First-principles data

HSE06 predicts that Mg3Zn3Se5Te (P3m1) has a calculated Eg^dir of 1.726 eV.
M06-SX predicts that MgZrPdZn (F-43m) has a mean atomic volume of 17 Å3/atom.
r²SCAN predicts that Co4AsP3Se4 (Cm) has an average nearest-neighbor distance at the 4-coordinate Se site of 2.372 Å.
r²SCAN predicts that BaSrGa6AlIn (Imm2) (+1% biaxial strain in the (010) plane) has a largest In–ligand distance in the first coordination shell of 2.803 Å and a relative change in the (010) interplanar spacing of -0.837 %.
PBEsol predicts that Mg3Cd2HgTe6 (Cm) (+3% [100] uniaxial strain, lateral dimensions fixed) has an average electron effective mass of 0.09 m₀.
PBEsol+DMFT predicts that MnAu2Ga (Fm-3m) (constrained to the MnRh2Ga lattice) has a maximum long-time d-shell magnetic moment in the paramagnetic phase of 3.411 μB and a largest instantaneous d-shell moment m_inst of 3.561 μB.
GFN1-xTB (tight binding) gives molybdenum disulfide (MoS2) (P-6m2) (remark: doubtful: it relaxed to a cell whose proportions differ from the given one's by over 8%) a mean atomic volume of 18 Å3/atom. As measured, MoS2 (R3m) has a volume of 17.68 Å³/atom (diffraction).
TASK gives zinc metagermanate (ZnGeO3) (R-3c) a calculated electronic band gap of 3.3 eV.
WC predicts that Sc4Se (Cmce) has a density of states within about 0.2 eV of the Fermi energy of 1.405 states/eV per atom.
r²SCAN gives GeSi8C (R3m) (-1.5% uniaxial strain along [11-20]) a mean atomic volume of 18 Å3/atom.
PBEsol gives FeSn2 (Fmmm) a net spin moment of 0.0 Bohr magnetons per atom.
HSE06 gives CsTlPdSe2 (Imm2) a calculated Eg^dir of 1.435 eV.
r²SCAN+D3(BJ) predicts that CFN (I4mm) has an average electron effective mass of 0.77 m₀.
GW (G0W0 from r²SCAN) gives BaGaBO4 (Pnma) (constrained to the PbGaBO4 lattice) a calculated Eg^dir of 5.449 eV.
PBEsol gives delafossite AgAlO2 (R-3m) (+0.75% uniaxial strain along [11-20]) a calculated Eg^dir of 2.821 eV.
LAK predicts that Li2AgF3 (P-3m1) (pressure: 6 GPa) has a mean atomic volume of 10 Å3/atom.